According to DFT-HSE06, Y3InO6 in Ia-3 has a net magnetization of 0.00 μB/atom.
At the Boltzmann equation in PBEsol level, Ba3Ga3NbSi2O14 in P321 (temperature: 300) shows an average lattice thermal conductivity at 300 K from the Boltzmann transport equation (PBEsol) of 2.30 W/(m·K), a smallest principal value of the PBEsol BTE lattice thermal conductivity tensor at 300 K of 1.96 W/(m·K), a ratio of highest to lowest directional lattice thermal conductivity at 300 K from the Boltzmann transport equation with PBEsol of 1.52, a mean relative phonon linewidth at 300 K (BTE, PBEsol) of 3.01 % and a ratio of off-diagonal to total phonon thermal conductivity at 300 K in a PBEsol BTE calculation of 17.93 %.
At the DFT-r2SCAN level, BaCrReO6 in P312 shows a lowest zone-center optical phonon frequency of 87 cm^-1.
According to DFT-r2SCAN, a CaTm2Te4(111) slab in P2/m (remark: 4f levels left out) has an ionisation energy of 5.23 eV.
At the r2SCAN+rVV10 level, a BaAu5(11-21) slab in P6/mmm shows a surface energy per unit area of 0.95 J/m^2.
According to DFT-HSE06, Hg2GeTe4 in I-4 has a calculated Eg (direct) of 0.80 eV. When Hg2GeTe4 (I-4) is measured, the band gap is 0.4 eV (polycrystal, Goldsmid-Sharp estimate from the measured Seebeck maximum).
At the r2SCAN, with independent particles level, ordered Ba0.5Sr0.5MoO3 in P4/mmm shows a film extinction coefficient at 365 nm of 0.08 and a film refractive index at 365 nm of 1.87.
According to DFT-r2SCAN, BiGa2Al(BO3)4 in C2 has a lattice thermal conductivity κa at 300 K from r2SCAN BTE calculations of 6.22 W/(m·K), a r2SCAN lattice thermal conductivity κL in the b direction at 300 K from the phonon Boltzmann equation of 6.31 W/(m·K), a κph ∥ c (300 K, BTE, r2SCAN) of 6.33 W/(m·K), a phonon mean free path at 50% cumulative lattice thermal conductivity at 300 K (BTE, r2SCAN) of 20.2 nm, an average LTC at 300 K excluding isotope scattering, from r2SCAN Boltzmann transport calculations of 6.33 W/(m·K) and a proportion of heat-carrying phonon scattering due to four-phonon interactions in an r2SCAN BTE calculation at 300 K of 6.1 %.
According to r2SCAN+rVV10, ordered BeSnAs1.5P0.5 in C2 has a largest eigenvalue of κ_lat (r2SCAN, phonon BTE, T = 300 K) of 25.52 W/(m·K).
At the DFT-r2SCAN level, ZnInPSe in R3m shows a mass density of 4.93 g cm⁻³, an energy above the convex hull of competing phases of 19 meV/atom and a crystal binding energy relative to isolated atoms of 3.04 eV per atom.
At the DFT-r2SCAN level, a KLiS(0001) slab in P63/mmc shows a surface energy per unit area of 0.46 J/m^2.
At the r2SCAN+U level, CaCr3(P2O7)2 in P21/c shows a maximum local magnetic moment of 3.20 μB, a magnetisation μ0M of 0.00 T and a magnetic energy difference ΔE = E_other − EFM (lowest-energy other order) of -26 meV per magnetic atom.
At the DFT-r2SCAN level, Cu2BeSnTe4 in I-4 shows a λ (r2SCAN, 0.05 holes/atom) of 0.145, a r2SCAN logarithmically averaged phonon energy ħω_log at a doping of 0.05 holes per atom of 11.5 meV, a r2SCAN-based critical temperature for superconductivity in anisotropic theory under p-type doping of 0.05 holes per atom of 0.0 K and a r2SCAN superconducting transition temperature at a doping of 0.05 holes per atom of 0.0 K.
At the r2SCAN+rVV10 level, Ta4BTe8 in Pbam shows a spectral width of the hyperbolic region of 0.00 eV, a C* of 2, a L* of 68.6, an a* value of -1, a b* of -2 and a lowest plasma energy ħω_p over all polarisations of 0.80 eV.
At the r2SCAN with independent particles and HSE06's gap, at long wavelengths level, KAlMo2O8 in P-3m1 shows an IPA birefringence Δn(0) in the static limit of 0.036 and a static refractive index in the independent-particle approximation of 1.82.
At the DFT-r2SCAN level, IrCuAl2 in Fm-3m shows a net magnetization of 0.00 μB/atom.